Computed values

DFT-HSE06 gives In4BiSb3 (I4mm) (at 1.5 GPa) an average volume per atom of 28.2 Å3/atom.
DFT-HSE06 gives Ga₂B₂AsBi₃ (C2, monoclinic) an average volume per atom of 23.3 Å3/atom.
BEEF-vdW gives SnSb₂Te₄ (R3̄m, rhombohedral) (+1.2% biaxial strain in the (0001) plane) an average volume per atom of 35.1 Å3/atom. As measured, unstrained SnSb2Te4 (R-3m) has a volume of 31.94 Å³/atom (diffraction).
DFT-r2SCAN gives In₂LuAlS₆ (R3, rhombohedral) an average volume per atom of 21.3 Å3/atom.
DFT-HSE06 predicts that Ca₂NiPtIn₄ (Amm2, orthorhombic) has an average volume per atom of 22.1 Å3/atom.
DFT (LDA) gives Ga₂In₂As₃Sb (Fmm2, orthorhombic) an average volume per atom of 26.2 Å3/atom.
DFT-PBEsol predicts that MgZnO2 (Pmc21) has an average volume per atom of 11.8 Å3/atom.
PET-OMAD-S (machine-learned potential) gives Hf₂Ti₂BiSb (I4mm, tetragonal) an average volume per atom of 20.2 Å3/atom.
PET-OMAD-S (machine-learned potential) predicts that IrRhPt₁₀ (I4/mmm, tetragonal) (+3% biaxial strain in the (001) plane) has an average volume per atom of 15.0 Å3/atom.
DFT (LDA) gives GeSi₅C₆ (C222, orthorhombic) an average volume per atom of 10.4 Å3/atom.
DFT-r2SCAN predicts that InGa₄P₃Sb₂ (R3m, rhombohedral) has an average volume per atom of 24.7 Å3/atom.
LDA+U gives MgHgZn₂S₄ (R3m, rhombohedral) an average volume per atom of 20.6 Å3/atom.
PET-MAD-S 1.6 (machine-learned potential) predicts that BaSrAuSb (F4̄3m, cubic) has an average volume per atom of 32.8 Å3/atom.
DFT-PBEsol gives YPtAuAg (F222, orthorhombic) an average volume per atom of 18.1 Å3/atom.
r²SCAN+D3(BJ) gives ZrPtSTe3 (Pm) an average volume per atom of 25.6 Å3/atom.
PBE0-1/3 gives In₄Al₂NSbAs₄ (Pm, monoclinic) (+1% uniaxial strain along [100]) an average volume per atom of 24.8 Å3/atom.
DFT-r2SCAN gives Co₇Al (Fm3̄m, cubic) (-0.75% uniaxial strain along [001]) an average volume per atom of 11.1 Å3/atom.
r²SCAN+D3(BJ) predicts that H₂HgF₄ (C2/m, monoclinic) has an average volume per atom of 11.4 Å3/atom.
vdW-DF2 predicts that BaSn₂O₃ (C2/c, monoclinic) has an average volume per atom of 23.2 Å3/atom.
MACE-MPA-0 (machine-learned potential) predicts that magnesium orthogermanate (Imma, orthorhombic) (at 4 GPa) has an average volume per atom of 10.4 Å3/atom. Experimentally, Mg2GeO4 (Fd-3m) at ambient pressure has a volume of 10.01 Å³/atom (diffraction).
DFT-r2SCAN predicts that BaSr₅O₂S₄ (Cm, monoclinic) has an average volume per atom of 24.6 Å3/atom.
DFT-PBEsol predicts that BaAu₂SnO₂Se₂ (C2, monoclinic) has an average volume per atom of 25.1 Å3/atom.
optB88-vdW predicts that Pb₂SnZnTe₄ (Pm, monoclinic) has an average volume per atom of 37.9 Å3/atom.
PET-OMat-S (machine-learned potential) predicts that NbNi₃ (Pm3̄n, cubic) has an average volume per atom of 12.6 Å3/atom. When NbNi3 (Pmmn) is measured, the volume is 12.44 Å³/atom (diffraction).
N12 predicts that Ba₂CrSbO₆ (Fm3̄m, cubic) (+1.5% biaxial strain in the (111) plane) has an average volume per atom of 13.1 Å3/atom.
MACE-MPA-0 (machine-learned potential) gives Hf₄MoPd (P4/mmm, tetragonal) an average volume per atom of 19.7 Å3/atom.
PET-OMat-S (machine-learned potential) predicts that CdPtNiZn (I4̄m2, tetragonal) has an average volume per atom of 15.1 Å3/atom.
PET-OMat-S (machine-learned potential) predicts that GaAl₂BN₄ (I4̄, tetragonal) has an average volume per atom of 9.6 Å3/atom.
HSEsol gives BaPtZn₂Si (I4mm, tetragonal) an average volume per atom of 20.2 Å3/atom.
SevenNet-l3i5+D3(BJ) (machine-learned potential) predicts that CsH₂I (Pmmn, orthorhombic) has an average volume per atom of 29.7 Å3/atom.
HISS gives Sc2InC (R-3m) an average volume per atom of 18.5 Å3/atom.
DFT (LDA) gives Pd₃In (Pm3̄m, cubic) an average volume per atom of 15.2 Å3/atom.